Calculated properties

When orthorhombic Ti3NbSi2Ge2 in Pmmm (uniaxial strain ∥ [010]: +0.75%) is calculated with DFT (PBEsol), the V/N is 15.3 Å3/atom.
We ran DFT (PBEsol) on PbHgSSe in Pmm2 (at 3 GPa) and found that its lattice parameter along the a axis is 4.082 Å, its unit-cell parameter b is 5.606 Å, its unit cell dimension c is 4.083 Å, its theoretical density is 9.220 g/cm³, its mean nearest-neighbour (NN) spacing is 2.803 Å and its shortest Pb–X distance (X in the first shell) is 2.803 Å.
When monoclinic Nb5C2N3 in C2/m is calculated with r2SCAN meta-GGA, the V/N is 11.0 Å3/atom.
When 2H-WSe2 in P63/mmc (uniaxial strain ∥ [1-100]: +1.6%) is calculated with GW (G₀W₀@PBE), the calculated Eg is 1.20 eV. Experiment gives unstrained WSe2 (2H, P63/mmc) a band gap of 1.2 eV.